Simulation summary

With DFT-HSE06, we obtain for a sheet of WMoS2Se2 (+1.6% biaxial strain in its plane) an E_vac − E_CBM of 3.88 eV.
With DFT-PBE, we obtain for orthorhombic CoFe (Cmmm, orthorhombic) (at 8 GPa) a DOS within ~0.2 eV of E_F of 0.770 states/eV per atom, an average Fermi velocity of 4.064 10⁵ m/s, a spin polarization P close to the Fermi level of -58.38 % and a largest atomic spin magnetic moment of 2.616 Bohr magnetons. In the lab, CoFe (Pm-3m) at ambient pressure shows an ordered moment of 2.9 μB (for Fe, ordered alloy, neutron diffraction and magnetometer).
Calculations on a two-dimensional structure of GaSe with DFT-r2SCAN yield an average in-plane Young's modulus of the sheet of 77.12 N/m.
Calculations on hexagonal TiFe₆Si₆ (P6/mmm, hexagonal) with PET-OMat-S (machine-learned potential) yield a C44 of 113.8 GPa, a Poisson's ratio (Voigt–Reuss–Hill average) of 0.284, a polycrystalline longitudinal elastic wave velocity v_l of 7.138 km s⁻¹, a speed of sound (shear waves, polycrystal) of 3.920 km s⁻¹ and a θ_D from elastic constants of 567.6 K.
With rSCAN, we obtain for a sheet of PbCrTe3 a magnetic moment per atom of 0.58 μB/atom.
Calculations on trigonal ordered Si₀.₅Ge₀.₅ (P3m1, trigonal) with GFN1-xTB (tight binding) yield a cell volume per atom of 23.1 A^3/atom.
With DFT-PBEsol, we obtain for hexagonal Zr₂V (P-6m2, hexagonal) (remark: doubtful) an average Fermi velocity of 2.526 10⁵ m/s.
With rev-vdW-DF2, we obtain for hexagonal ReSSe (P6₃mc, hexagonal) (at 4 GPa) a DOS within ~0.2 eV of E_F of 0.708 states/eV per atom.
With DFT-r2SCAN, we obtain for trigonal In₃P₂Sb (P3m1, trigonal) a cell volume per atom of 28.7 A^3/atom.
Calculations on monoclinic Fe₆Co (C2/m, monoclinic) (under uniaxial strain of -1.5% in the [001] direction, other dimensions fixed) with DFT-PBE yield a DOS within ~0.2 eV of E_F of 0.766 states/eV per atom, a spin polarization P close to the Fermi level of 24.09 %, a largest atomic spin magnetic moment of 2.440 Bohr magnetons and a uniaxial stress (tension positive) of -5.041 GPa.
With DFT-PBEsol, we obtain for CoNi4Cu5 (P-6m2) (remark: doubtful) a DOS within ~0.2 eV of E_F of 0.908 states/eV per atom.
Calculations on orthorhombic B₄NP₃ (Pmm2, orthorhombic) with GFN1-xTB (tight binding) yield a lowest ω_opt(Γ) (< 0 if imaginary) of 241.4 cm⁻¹.
With SCC-DFTB (tight binding), we obtain for cubic C (Fd-3m, cubic) (under +3.6% shear between [110] and [001]) a calculated energy band gap of 6.35 eV. Experimentally, unstrained C (diamond, Fd-3m) has a band gap of 5.4 eV (300 K).
With MEAM (force field), we obtain for MnFe4 (Fmmm) a cell volume per atom of 11.8 A^3/atom.
With PET-OMat-S (machine-learned potential), we obtain for trigonal PtCuAl₃ (P3m1, trigonal) a VRH shear modulus G of 63.89 GPa, a Hill-averaged Young's modulus of 163.2 GPa, a C11 of 201.6 GPa, a C12 of 84.64 GPa, a C13 of 65.25 GPa and a C33 of 269.4 GPa.
With DFT-PBE, we obtain for K3NaPb8 (P3m1) a calculated energy band gap of 0.00 eV.
Calculations on PdPtTe2 (C2/m) with DFT (LDA) yield a cell volume per atom of 21.9 A^3/atom.
With PET-OMat-S (machine-learned potential), we obtain for rhombohedral Sc₃HfCu₈ (R3m, rhombohedral) (remark: without LO-TO splitting) a highest phonon wavenumber at q = 0 (without LO–TO splitting) of 282 cm⁻¹.
With DFT (LDA), we obtain for trigonal TiO₂ (P3₁21, trigonal) a crystal density of 2.293 g cm⁻³, a mean nearest-neighbor separation of 1.796 Å, an a-axis length of 5.668 Å, a c-axis length of 6.235 Å and a ⟨d_NN⟩ (Ti site, 4-fold coordination) of 1.796 Å. As measured, TiO2 (rutile, P42/mnm) has a density of 4.25 g/cm³ (from X-ray cell).
Calculations on monoclinic ScGa₂In₃N₆ (C2/m, monoclinic) (+3% uniaxial strain parallel to [001]) with DFT (LDA) yield an electron effective mass m* of 0.13 m_e.
Calculations on Ba3SrZr2Hf2O12 (I4mm) with DFT-PBEsol (remark: doubtful) yield a harmonic mean of the directional hole effective masses of 1.247 m_e.
Calculations on cubic MgAl₂ (Fd-3m, cubic) with PET-OMAD-S (machine-learned potential) yield a VRH shear modulus G of 15.56 GPa, a Hill-averaged Young's modulus of 43.16 GPa, a C11 of 79.08 GPa, a C12 of 56.28 GPa, a C44 of 19.16 GPa and a Poisson's ratio (Voigt–Reuss–Hill average) of 0.387.
With DFT-r2SCAN, we obtain for B4 MgO (biaxially strained by +3% in the (11-20) plane) a harmonic mean of the directional hole effective masses of 1.112 m_e.
Calculations on rhombohedral LaScO₃ (R-3c, rhombohedral) with SCAN yield a cell volume per atom of 13.3 A^3/atom. In the lab, LaScO3 (Pnma) shows a volume of 13.31 Å³/atom (diffraction).